Calculated properties

GeGa2Te4 [I-4m2, No. 119]
functional: PBE
volume: 28.2 Å³ per atom

HfRuN [Pm]
functional: PBEsol
volume: 13.0 Å³ per atom

CaCu2O4 [I41/a], -4.5% biaxial strain in the (001) plane
functional: r2SCAN
volume: 10.3 Å³ per atom

Cs3MnBr5 [I4/mcm, No. 140]
functional: LDA
volume: 35.6 Å³ per atom
observed: volume = 39.83 Å³/atom (diffraction)

RbZn4As3 [P4/mmm]
functional: PET-OMAD-S (machine-learned potential)
volume: 21.7 Å³ per atom
observed: volume = 22.52 Å³/atom (200 K, diffraction)

ScAlSb2 [P3m1, No. 156], under 4 GPa pressure
functional: PET-OMAD-S (machine-learned potential)
volume: 29.4 Å³ per atom

NiPdGe2 [Pmn21, No. 31]
functional: SevenNet-l3i5 (machine-learned potential)
volume: 15.1 Å³ per atom

Ba2HgB2O6 [R-3m, No. 166], under 12 GPa pressure
functional: SevenNet-l3i5+D3(BJ) (machine-learned potential)
volume: 12.8 Å³ per atom

CoTiO3 [R-3], -1.5% biaxial strain in the (10-10) plane
functional: MACE-MPA-0 (machine-learned potential)
volume: 10.5 Å³ per atom
observed: unstrained CoTiO3 (R-3): volume = 10.27 Å³/atom (diffraction)

SbAl2PAs2 [Cm, No. 8]
functional: PET-MAD-S 1.6 (machine-learned potential)
volume: 24.3 Å³ per atom

SrPbZr2O6 [Pmm2]
functional: SevenNet-0 (machine-learned potential)
volume: 15.0 Å³ per atom

rutile germania [P42/mnm, No. 136], -1.5% [001] uniaxial strain
functional: PET-OMAD-S (machine-learned potential)
volume: 9.4 Å³ per atom
observed: unstrained GeO2 (P42/mnm): volume = 9.26 Å³/atom (diffraction)

AuMn [Pm-3m, No. 221]
functional: MS2
remark: not the ground state
volume: 16.2 Å³ per atom

Ga5AlSb6 [P3m1, No. 156], +0.75% (11-20) biaxial strain
functional: PBEsol
volume: 29.0 Å³ per atom

ZrTiS2Se2 [P3m1]
functional: optB88-vdW
volume: 22.6 Å³ per atom

TiTaC2 [R3m], +2% biaxial strain in the (0001) plane
functional: PET-MAD-S 1.6 (machine-learned potential)
volume: 13.9 Å³ per atom

WNb3S7Se [P3m1, No. 156], under 3 GPa pressure
functional: PBE+D3(BJ)
volume: 17.8 Å³ per atom

Ge3SnO8 [P2/m, No. 10]
functional: r2SCAN
volume: 10.0 Å³ per atom

A15 triniobium tin [Pm-3n, No. 223]
functional: PBEsol
volume: 18.1 Å³ per atom
observed: volume = 18.64 Å³/atom (diffraction)

YTaO4 (yttrium tantalate) [P-4m2, No. 115]
functional: PBEsol
volume: 11.2 Å³ per atom
observed: YTaO4 (P2/c): volume = 12.22 Å³/atom (diffraction)

Ti4CN [I-4m2, No. 119]
functional: PET-MAD-S 1.6 (machine-learned potential)
volume: 12.9 Å³ per atom

WMo3S3Se5 [P3m1, No. 156], -2.4% (0001) biaxial strain
functional: PBE+D3(BJ)
volume: 18.0 Å³ per atom

CdHgSe2 [R3m, No. 160], -3% (0001) biaxial strain
functional: PET-OMAD-S (machine-learned potential)
volume: 27.6 Å³ per atom

W2MoCo [Fm-3m], +0.8% uniaxial strain along [111]
functional: PBEsol
volume: 14.4 Å³ per atom